DFT results

rock-salt CaTe in Fm-3m; HSE06; computed least direct gap: 3.53 eV
tetragonal Ca3GaSbO7 in I4mm, #107; HSE06; computed least direct gap: 4.31 eV; density: 4.65 g/cm³; energy above competing phases: 108 meV/atom
rhombohedral Mg3Ga2Se6 in R3, #146; HSE06; computed least direct gap: 2.36 eV
orthorhombic ZnAl2GeN4 in Pmn2_1, #31; r²SCAN+rVV10; computed least direct gap: 3.54 eV
monoclinic tetrafluorobenzene (C6H2F4) in P2_1/c, #14; HSE06; computed least direct gap: 5.64 eV
sulvanite-type copper vanadium selenide; HSE06; computed least direct gap: 2.00 eV
cubic MgCd3S4 in P-43m, #215; HSE06; computed least direct gap: 2.65 eV; density: 4.11 g/cm³; energy above competing phases: 9 meV/atom
scheelite-type strontium molybdate in I4_1/a, #88; HSE06; computed least direct gap: 5.23 eV
wolframite indium tantalate; HSE06; computed least direct gap: 5.49 eV; computed band gap with spin-orbit coupling: 5.31 eV
wurtzite indium phosphide; HSE06+D3; computed least direct gap: 1.67 eV; computed band gap with spin-orbit coupling: 1.63 eV; density: 4.89 g/cm³; energy above competing phases: 6 meV/atom [measured: InP (P63mc): band gap 1.42 eV (nanostructure, 300 K, photoluminescence); InP (zincblende, F-43m): density 4810 kg/m³ (298 K)]
MgAlBO4 in Pnma; HSE06; computed least direct gap: 8.38 eV
double perovskite Ba2MgWO6 in Fm-3m; HSE06; computed least direct gap: 4.39 eV; computed band gap with spin-orbit coupling: 4.32 eV
PbFCl-type zirconium oxysulfide; HSE06; computed least direct gap: 1.63 eV
monoclinic PaTaO5 in C2/c, #15; HSE06; computed least direct gap: 4.43 eV; computed band gap with spin-orbit coupling: 4.37 eV
trigonal Sc2MoO6 in P321, #150; r²SCANh; computed least direct gap: 3.65 eV; density: 4.50 g/cm³; energy above competing phases: 39 meV/atom
tetragonal Hg2SnSiP4 in I-4, #82; HSE06; computed least direct gap: 1.17 eV
tetragonal Sr3Ga2O6 in I4/mmm, #139; HSEsol; computed least direct gap: 3.66 eV; computed band gap with spin-orbit coupling: 2.92 eV; density: 5.70 g/cm³; energy above competing phases: 13 meV/atom
double perovskite strontium copper tellurate; HSE06; computed least direct gap: 3.68 eV
ZnSc2O4 spinel; HSEsol; computed least direct gap: 4.88 eV; density: 4.48 g/cm³; energy above competing phases: 40 meV/atom
monoclinic SrRuO4 in P2/c, #13; HSE06; computed least direct gap: 2.07 eV; computed band gap with spin-orbit coupling: 2.06 eV
rhombohedral alite (tricalcium silicate); HSE06; computed least direct gap: 4.82 eV
orthorhombic lithium trisilicate (Li2Si3O7) in Pbcm, #57; HSE06; computed least direct gap: 7.25 eV
orthorhombic CsBi3Se5 in Pnma, #62; HSE06; computed least direct gap: 1.63 eV
monoclinic Ag2CdSnTe3Se in Cm, #8; HSE06; computed least direct gap: 0.57 eV